DFT results

| Formula | Space group | Case | Functional | Remark | Result | experiment |
|---|---|---|---|---|---|---|
| fcc Pd | - | -1% biaxial strain in the (001) plane | LDA | - | density of states N(E) averaged over approximately EF ± 0.2 eV 2.101 states/eV per atom; avg. Fermi velocity vF 3.017 10⁵ m/s | - |
| SrPd2As2 | I4/mmm | - | r2SCAN | - | V/N 19.9 Å3/atom | - |
| CdZn2Te3 | P3m1, #156 | -2% uniaxial strain along [1-100] | bond-order (force field) | - | V/N 29.3 Å3/atom | - |
| Pb2MoO5 | C2/m, #12 | - | PET-OMat-S (machine-learned potential) | - | V/N 18.4 Å3/atom | volume = 17.19 Å³/atom (293 K, diffraction) |
| Fe2Co2PtNi | P4/mmm, #123 | - | PBE | - | V/N 12.2 Å3/atom | - |
| 4H-SiC | P63mc, #186 | -2.4% biaxial strain in the (0001) plane | PBEsol | - | calculated lowest direct band-gap energy E_dir 3.134 eV | unstrained SiC (3C, F-43m): smallest direct gap = 5.8 eV (X5v-X1c critical point transition, assigned with band calculation, reflectivity) |
| PbHg3SeTe3 | P4/mmm, #123 | at 4.5 GPa | PBEsol | - | V/N 25.7 Å3/atom | - |
| LiMg2Sn | Cm, #8 | - | PET-MAD-S 1.6 (machine-learned potential) | doubtful: it relaxed to a cell whose proportions differ from the given one's by over 8% | V/N 21.8 Å3/atom | - |
| LiMgAs | P4/nmm | - | PBE+D3(BJ) | - | V/N 16.6 Å3/atom | - |
| zinc-blende ZnSe | - | - | vdW-DF-cx | - | calculated lowest direct band-gap energy E_dir 1.459 eV | band gap = 2.58 eV (sphalerite, at Γ) |
| CuBeP | P4/nmm | - | LDA | - | density of states N(E) averaged over approximately EF ± 0.2 eV 0.166 states/eV per atom | - |
| MgZnO2 | P3m1 | -0.8% uniaxial strain along [0001] | PBE | - | calculated band-gap energy 1.58 eV | Mg0.5Zn0.5O (alloy): band gap = 4.5 eV (film, metastable solid solution) |
| Re3Ga | Cmcm, #63 | at 6 GPa | r2SCAN | - | V/N 14.5 Å3/atom | - |
| MoGeSi | Cmmm, #65 | -1.2% uniaxial strain along [001] | PET-MAD-S 1.6 (machine-learned potential) | - | V/N 14.0 Å3/atom | - |
| NbW3Te8 | Pm | - | rev-vdW-DF2 | - | V/N 25.7 Å3/atom | - |
| LaHf2Zr | Pmm2 | - | PET-OMat-S (machine-learned potential) | - | bulk modulus 64 GPa | - |
| Ag2PbGeTe4 | Ama2, #40 | -0.8% biaxial strain in the (001) plane | r2SCAN | - | longest Pb–X distance (X = first-shell neighbor) 3.985 Å; out-of-plane strain normal to (001) 0.847 % | - |
| rock-salt TaC | Fm-3m | - | PBE | - | V/N 11.2 Å3/atom | volume = 11.04 Å³/atom (diffraction) |
| Pb2Al | I4/mmm | - | r2SCAN+rVV10 | - | density of states N(E) averaged over approximately EF ± 0.2 eV 0.560 states/eV per atom | - |
| CrN | P-6m2, #187 | - | PBEsol | - | crystallographic density Dx 7.025 g/cm3; mean nearest-neighbour distance 1.997 Å; lattice constant a 2.647 Å; unit-cell edge length c 2.570 Å; average nearest-neighbor distance at the 6-coordinate Cr site 1.997 Å | CrN (NaCl type, Fm-3m): density = 6.1 g/cm³ (X-ray density, X-ray powder diffraction) |
| 1T-PtSe2 | P-3m1, #164 | - | LDA | - | ρ0λ along c 27.73 10⁻¹⁶ Ω m² | - |
| scheelite-type AgTcO4 | - | at 3 GPa | PBE | - | mh* (harmonic average over directions) 2.078 m_0 | - |
| m-ZrO2 | - | - | LDA | - | V/N 11.4 Å3/atom | volume = 11.70 Å³/atom (diffraction) |
| ST12 Ge | - | - | GFN1-xTB (tight binding) | - | V/N 22.4 Å3/atom | volume = 20.45 Å³/atom (diffraction) |
| Na3NbS4 | P-43m | - | PBEsol | without LO-TO splitting | top zone-centre optical mode 441 cm⁻¹ | - |
| alpha-MoSi2 | I4/mmm | at 3 GPa | PBE | - | calculated band-gap energy 0.00 eV | - |
| antifluorite Mg2Si | - | - | PBEsol | - | GH 46.05 GPa; isotropic Young's modulus in the Voigt–Reuss–Hill (VRH) scheme 108.7 GPa; elastic stiffness c11 119.4 GPa; elastic stiffness c12 25.41 GPa; elastic stiffness c44 45.43 GPa; ν_VRH 0.181 | shear modulus = 47.6 GPa (single crystal, isotropic average of measured single-crystal elastic constants), Young's modulus = 120 GPa (antifluorite), C11 = 121 GPa, C12 = 22 GPa, C44 = 46.4 GPa (300 K), Poisson's ratio = 0.18 |
| TaWSe2Te2 | P3m1, #156 | +1.5% biaxial strain in the (0001) plane | PBE+D3(BJ) | - | out-of-plane strain normal to (0001) -0.849 % | - |
| zinc-blende GaSb | F-43m | -1.5% biaxial strain in the (111) plane | PBE | - | lowest optical phonon frequency at Γ (imaginary shown as negative) 214.7 cm⁻¹ | - |
| CdPbSSe | R3m, #160 | +2% biaxial strain in the (10-10) plane | rev-vdW-DF2 | - | strain energy 5.171 meV/atom; mean in-plane stress (negative in compression) 1.608 GPa | - |
| GeSnSe4 | - | sheet | PBE+D3(BJ) | without LO-TO splitting | top zone-centre optical mode 278 cm⁻¹ | - |
| YSc2InN4 | P4mm, #99 | at 2.5 GPa | PBE | - | V/N 12.6 Å3/atom | - |